{"formula": "Sr2HfTiO6", "sg": "P4mm", "xc": "r²SCAN", "electron effective mass [electron masses]": 0.70}
{"formula": "TaNb2Cr3N6", "sg": "P31m", "xc": "optB86b-vdW", "remark": "doubtful: it includes the strain energy of another functional's geometry", "formation energy [eV per atom]": -0.67}
{"formula": "NiAg", "sg": "P4/mmm", "xc": "rSCAN", "magnetic moment [μB per atom]": 0.18}
{"formula": "GeSb2Se2Te2", "sg": "R3m", "xc": "LDA", "remark": "doubtful: the gap is so narrow that the bands may be inverted", "electron effective mass [electron masses]": 0.11}
{"formula": "GaSc2N3", "sg": "P3m1", "case": "neutral Ga vacancy (site 1 of 2), 36-atom cell, from the pure elements", "xc": "r2SCAN+rVV10", "remark": "doubtful: it includes the strain energy of another functional's geometry", "formation energy [eV]": 6.45}
{"formula": "PtCuAl4", "sg": "I422", "case": "In substituting for Al, 1 in 16", "xc": "GGA-PBEsol", "remark": "doubtful: it includes the strain energy of another functional's geometry", "substitution energy [eV]": 0.59}
{"formula": "MgGeN2", "sg": "P3m1", "case": "(11-20)-oriented surface, 6.4 Å thick film", "xc": "GGA-PBEsol", "electron affinity [eV]": 3.97}
{"formula": "In3NAs2", "sg": "Imm2", "case": "(100)-oriented surface, 6.0 Å thick film", "xc": "GGA-PBEsol", "mean distance to the nearest neighbour [Å]": 2.295, "distance between the film's outermost nuclei [Å]": 4.795, "shortest distance between two atoms [Å]": 2.075}
{"formula": "FeSbO4", "sg": "Cmmm", "case": "neutral Sb vacancy, 24-atom simulation cell", "xc": "r2SCAN0", "remark": "doubtful", "net spin moment of the cell [μB]": 0.250, "largest spin moment on one atom [μB]": 3.908}
{"formula": "In4TeSeS2", "sg": "Cm", "case": "freestanding sheet, number of layers: 1", "xc": "HSE06@PBE", "remark": "doubtful", "electron affinity [eV]": 3.91}
{"formula": "CdI2-type SnSe2", "case": "freestanding sheet, number of layers: 1", "xc": "HSE06@PBE", "ionization energy [eV]": 6.40}
{"formula": "LaY5Nb2O14", "sg": "C2/m", "xc": "MACE-MPA-0 (machine-learned potential)", "volume [Å³ per atom]": 13.8}
{"formula": "ScGaN2", "sg": "R-3m", "case": "(11-20) surface, 4.6 Å film", "xc": "LDA", "theoretical smallest direct gap [eV]": 0.190}
{"formula": "ε-FeSi-type NiSi", "case": "(001)-oriented surface, 4.5 Å thick film", "xc": "LDA", "density of states within about 0.2 eV of the Fermi level [states/eV per atom]": 0.326}
{"formula": "MgZnSSe", "sg": "P3m1", "case": "Cl-for-S substitution (next to 4 Zn), 1 out of 12", "xc": "r²SCAN", "remark": "doubtful: the moment doesn't fit the electron count, so bands are partly filled on this k-mesh", "net spin moment of the cell [μB]": 0.556, "largest spin moment on one atom [μB]": 0.020}
{"formula": "CaCdBr4", "sg": "P2/m", "case": "freestanding sheet, number of layers: 1", "xc": "r2SCAN+D3(BJ)-ATM", "electron affinity [eV]": 3.72}
{"formula": "CsSnI3", "sg": "Pnma", "xc": "GGA-PBE", "formation energy [eV per atom]": -1.10}
{"formula": "Rb2KScH6", "sg": "Fm-3m", "xc": "HSE03", "theoretical band gap [eV]": 4.08}
{"formula": "CoPd", "sg": "R-3m", "case": "(11-20) surface, 9.2 Å film", "xc": "GGA-PBEsol", "mean distance to the nearest neighbour [Å]": 2.483, "distance between the film's outermost nuclei [Å]": 8.011, "shortest distance between two atoms [Å]": 2.330}
{"formula": "hexagonal La2O3", "sg": "P-3m1", "case": "neutral La vacancy, 30-atom supercell, La-rich conditions", "xc": "PET-OMat-S (machine-learned potential)", "formation energy [eV]": 11.90}
{"formula": "Rb2KAsCl6", "sg": "Fm-3m", "xc": "GGA-PBEsol", "electron effective mass [electron masses]": 0.62}
{"formula": "WO3", "sg": "P4/nmm", "case": "neutral O vacancy (next to 2 W), 32-atom cell", "xc": "GGA-PBEsol", "mean outward shift of the defect site's first shell of neighbours [Å]": 0.159, "largest shift of a host atom [Å]": 0.170}
{"formula": "B2 MgY", "sg": "Pm-3m", "xc": "GGA-PBEsol", "volume [Å³ per atom]": 26.5, "experiment": "volume 27.37 Å³/atom (diffraction)"}
{"formula": "wurtzite AlSb", "sg": "P63mc", "case": "(11-20) surface, 13.0 Å film", "xc": "rSCAN", "electron affinity [eV]": 3.87, "experiment": "AlSb (zincblende, F-43m): electron affinity 3.65 eV"}